Simulation summary

- ZrSe5 [Cmcm, #63]: optB86b-vdW volume 26.2 Å³ per atom
- Mg2Hf5B8 [P-3m1]: r2SCAN volume 12.4 Å³ per atom
- NaMg2AlTe4 [P-42m, #111]: r2SCAN+rVV10 volume 33.4 Å³ per atom
- tritin tetroxide (Sn3O4) [P21/c, #14]: r2SCAN volume 16.4 Å³ per atom
- Mg6Ge9N16 [P1, #1]: r2SCANh volume 11.8 Å³ per atom
- Sr3Cu3Mn2O4S3 [P2]: r2SCAN volume 15.6 Å³ per atom
- V12O19 [P-1, #2]: r2SCAN volume 10.1 Å³ per atom
- Zr8Ga3C6 [P2/m, #10]: r2SCAN volume 14.6 Å³ per atom
- Ca2BeZn3P4 [P-3m1, #164]: r2SCAN volume 18.3 Å³ per atom
- Ho3BiS6 [Ia-3]: r2SCAN volume 25.8 Å³ per atom
- LiCuMgSiO4 [Pc, #7]: r2SCAN volume 10.6 Å³ per atom
- Ni2GaSi [Fm-3m, #225]: r2SCAN volume 11.4 Å³ per atom
- HfZrBeGe3Se [Cmcm]: r2SCAN volume 17.6 Å³ per atom
- Mg3InTe4 [Pm-3m, #221]: r2SCAN volume 27.5 Å³ per atom
- Li2CoO2 [P-3m1]: r2SCAN+U+rVV10 volume 8.5 Å³ per atom
- Ba5Ta2O9(O2) [Cmcm, #63]: r2SCAN volume 16.2 Å³ per atom
- Si2O3Cl2 [R-3, #148]: r2SCAN+rVV10 volume 19.2 Å³ per atom; vs experimental value: volume 20.34 Å³/atom (291 K, diffraction)
- Cs2Cd2O3 [C2/m, #12]: r2SCANh volume 22.0 Å³ per atom
- CaAg2O4 [C2/c, #15]: r2SCAN volume 15.3 Å³ per atom
- MgCdAs4 [F222, #22]: r2SCAN volume 24.8 Å³ per atom
- Mn13(As3O6)4(OH)14 [P-1, #2]: r2SCAN+U+rVV10 volume 14.4 Å³ per atom
- Mo5Ge3 [I4/mcm, #140]: r2SCAN volume 15.0 Å³ per atom
- Cu2SiSe3 [Cc, #9]: r2SCANh volume 20.7 Å³ per atom
- Hf9ZrInGa3C6Sb [P3m1]: r2SCAN volume 16.3 Å³ per atom
- Zr3InN [Cmcm, #63]: r2SCAN+rVV10 volume 18.4 Å³ per atom
- Ba3AlN3 [P21/c, #14]: r2SCAN+rVV10 volume 19.3 Å³ per atom
- CsRbBa3PtHfTa2O13 [Cmcm, #63]: r2SCAN+rVV10 volume 14.8 Å³ per atom
- weberite-type La3TaO7 [Cmcm]: HSE06 volume 15.0 Å³ per atom
- Cs2Hf9N12 [C2/m, #12]: r2SCAN volume 14.9 Å³ per atom
- Ta2NbC3 [I4/mmm, #139]: r2SCAN volume 11.2 Å³ per atom
- yttrium metaborate (YB3O6) [P-1, #2]: r2SCAN+rVV10 volume 10.1 Å³ per atom
- epsilon-FeSi [P213]: r2SCAN volume 11.0 Å³ per atom